Simulation summary

| Formula | Space group | Case | Functional | Remark | Result | observed |
|---|---|---|---|---|---|---|
| HfZrNi4B4 | Cmmm | +3.6% shear strain between [001] and [010] | HSE | - | density of states N(E) averaged over approximately E_F ± 0.2 eV 0.338 states/eV per atom; elastic strain energy 7.281 meV per atom; shear stress σ_s 6.295 GPa | - |
| WMnMoAl | F-43m | constrained to the WMnFeAl lattice | HSE | - | density of states N(E) averaged over approximately E_F ± 0.2 eV 0.419 states/eV per atom; DOS spin polarization near E_F -90.74 %; largest on-site spin moment 2.343 μ_B | - |
| ScSbSe | I4/mmm | - | GGA-PBEsol | doubtful: the k-mesh, or the interpolation on it, may be too coarse | density of states N(E) averaged over approximately E_F ± 0.2 eV 0.086 states/eV per atom | - |
| BaSrPt2Ge6 | Amm2 | -1.5% uniaxial strain along [001] | optB86b-vdW | - | density of states N(E) averaged over approximately E_F ± 0.2 eV 0.327 states/eV per atom | - |
| Zr3IrCoNiAl3 | P-6 | - | r²SCAN | - | density of states N(E) averaged over approximately E_F ± 0.2 eV 0.476 states/eV per atom | - |
| LuZr3 | Pmm2 | - | r2SCAN+D3(BJ) | doubtful: the average over energy may be far from the value at the Fermi level itself, and can even change the other way | density of states N(E) averaged over approximately E_F ± 0.2 eV 0.791 states/eV per atom; mean Fermi speed 2.832 10⁵ m/s | - |
| PdNi2Al | P4/mmm | pressurized to 5 GPa | HSE | - | density of states N(E) averaged over approximately E_F ± 0.2 eV 0.229 states/eV per atom; DOS spin polarization near E_F 2.36 %; largest on-site spin moment 0.756 μ_B | - |
| Ni2Si3 | P6_3/mmc | - | OFR2 | - | density of states N(E) averaged over approximately E_F ± 0.2 eV 0.276 states/eV per atom | - |
| TaV2C | P6_3/mmc | - | r²SCAN | - | density of states N(E) averaged over approximately E_F ± 0.2 eV 1.005 states/eV per atom | - |
| Nb5Ni | Cmmm | pressurized to 20 GPa | optB86b-vdW | - | density of states N(E) averaged over approximately E_F ± 0.2 eV 0.919 states/eV per atom | - |
| Mg2TiAl | P4/mmm | constrained to the Mg2TiSn lattice | HSE | - | density of states N(E) averaged over approximately E_F ± 0.2 eV 0.449 states/eV per atom; mean Fermi speed 4.675 10⁵ m/s | - |
| NbMoSSe3 | P3m1 | - | rVV10 | - | density of states N(E) averaged over approximately E_F ± 0.2 eV 0.498 states/eV per atom; polycrystalline shear modulus in the Voigt-Reuss-Hill approximation 25.41 GPa; Young's modulus (Voigt–Reuss–Hill average) 65.14 GPa; elastic tensor component C11 151.6 GPa; elastic tensor component C12 48.34 GPa; elastic tensor component C13 13.34 GPa | - |
| WRh | Pmma | (010) biaxial strain, ε = +2.4% | r2SCAN+SOC | - | density of states N(E) averaged over approximately E_F ± 0.2 eV 0.756 states/eV per atom; mean Fermi speed 4.930 10⁵ m/s; elastic strain energy 33.77 meV per atom; average in-plane stress (σ_xx + σ_yy)/2 (tensile > 0) 14.76 GPa | - |
| VSe2 (vanadium diselenide) | R3m | - | PBEsol+SOC | - | density of states N(E) averaged over approximately E_F ± 0.2 eV 0.464 states/eV per atom; largest on-site spin moment 0.836 μ_B; maximum on-site orbital magnetic moment (absolute value) 0.003 μ_B | - |
| MoN | P-62m | - | SOGGA | - | density of states N(E) averaged over approximately E_F ± 0.2 eV 0.800 states/eV per atom | - |
| TaRuPtCu | Pmmm | - | r2SCAN+rVV10 | - | density of states N(E) averaged over approximately E_F ± 0.2 eV 0.181 states/eV per atom; mean Fermi speed 5.221 10⁵ m/s | - |
| YScSb | P4/nmm | - | SCAN | - | density of states N(E) averaged over approximately E_F ± 0.2 eV 0.811 states/eV per atom | - |
| VAg | Pmma | - | GGA-PBEsol | - | density of states N(E) averaged over approximately E_F ± 0.2 eV 0.960 states/eV per atom; mean Fermi speed 2.970 10⁵ m/s; polycrystalline shear modulus in the Voigt-Reuss-Hill approximation 44.00 GPa; Young's modulus (Voigt–Reuss–Hill average) 121.0 GPa; directionally averaged bare plasma frequency 4.058 eV; orientation-averaged ρλ product 10.66 10⁻¹⁶ Ω m² | - |
| V2Ir3Mg | P4/mmm | - | LAK | - | density of states N(E) averaged over approximately E_F ± 0.2 eV 0.841 states/eV per atom | - |
| Mo | Im-3m | - | r²SCAN | - | density of states N(E) averaged over approximately E_F ± 0.2 eV 0.570 states/eV per atom; mean Fermi speed 8.263 10⁵ m/s; directionally averaged bare plasma frequency 8.665 eV; orientation-averaged ρλ product 6.246 10⁻¹⁶ Ω m² | plasma energy 7.2 eV (295 K, Drude fit); Mo (Im-3m): product of resistivity and mean free path 6.2 10⁻¹⁶ Ω m² (film, 295 K, by Fuchs' model, Fuchs-Sondheimer fit of resistivity against thickness) |
| MnCo5Ni2 | I4/mmm | constrained to the MnCo5Pt2 lattice | HSE | - | density of states N(E) averaged over approximately E_F ± 0.2 eV 0.376 states/eV per atom; DOS spin polarization near E_F -34.79 %; largest on-site spin moment 4.079 μ_B | - |
| Mo2Ti3Mn | R-3m | constrained to the Ta2Ti3Mn lattice | HSE | doubtful: the k-mesh, or the interpolation on it, may be too coarse | density of states N(E) averaged over approximately E_F ± 0.2 eV 0.609 states/eV per atom | - |
| CdO | Fm-3m | -0.8% biaxial strain in the (001) plane | TM | - | density of states N(E) averaged over approximately E_F ± 0.2 eV 0.200 states/eV per atom; mean Fermi speed 2.152 10⁵ m/s; elastic strain energy 1.429 meV per atom; average in-plane stress (σ_xx + σ_yy)/2 (tensile > 0) -2.079 GPa | - |
| L13 Pt3Cu | - | - | HSE | - | density of states N(E) averaged over approximately E_F ± 0.2 eV 0.577 states/eV per atom | - |
| MgLaPt2P2 | P-3m1 | on the lattice of MgLaNi2P2 | HSEsol | - | density of states N(E) averaged over approximately E_F ± 0.2 eV 0.297 states/eV per atom | - |
| ZrAl2 (zirconium dialuminide) | P6/mmm | ε_[1-100] = -4.5%, uniaxial | r²SCAN | - | density of states N(E) averaged over approximately E_F ± 0.2 eV 0.340 states/eV per atom; mean Fermi speed 6.990 10⁵ m/s; stress along the uniaxial loading direction (positive for tension) -10.17 GPa | - |
| γ'-molybdenum monocarbide | - | pressurized to 8 GPa | HSE | - | density of states N(E) averaged over approximately E_F ± 0.2 eV 0.267 states/eV per atom | - |
| TaNbAg | P4/nmm | - | r²SCAN | - | density of states N(E) averaged over approximately E_F ± 0.2 eV 0.598 states/eV per atom; directionally averaged bare plasma frequency 4.724 eV; bare in-plane plasma frequency ω_p,ab 4.841 eV; intraband plasma frequency ω_p (E ∥ c) 4.480 eV; orientation-averaged ρλ product 11.90 10⁻¹⁶ Ω m²; ρ_0λ within the basal plane 11.03 10⁻¹⁶ Ω m² | - |
| MgPt2Ga | P4/mmm | - | OFR2 | - | density of states N(E) averaged over approximately E_F ± 0.2 eV 0.227 states/eV per atom | - |
| TiNbGe4 | F222 | - | TM | - | density of states N(E) averaged over approximately E_F ± 0.2 eV 0.333 states/eV per atom | - |
| Mg4IrPtAl2 | P-6m2 | - | GGA-PBEsol | - | density of states N(E) averaged over approximately E_F ± 0.2 eV 0.433 states/eV per atom; polycrystalline shear modulus in the Voigt-Reuss-Hill approximation 47.26 GPa; Young's modulus (Voigt–Reuss–Hill average) 122.1 GPa; elastic tensor component C11 183.7 GPa; elastic tensor component C12 92.15 GPa; elastic tensor component C13 59.00 GPa | - |
| YPd3Al2 | P6/mmm | - | GGA-PBEsol | - | density of states N(E) averaged over approximately E_F ± 0.2 eV 0.465 states/eV per atom; polycrystalline shear modulus in the Voigt-Reuss-Hill approximation 70.13 GPa; Young's modulus (Voigt–Reuss–Hill average) 179.8 GPa; elastic tensor component C11 228.9 GPa; elastic tensor component C12 73.94 GPa; elastic tensor component C13 94.00 GPa | - |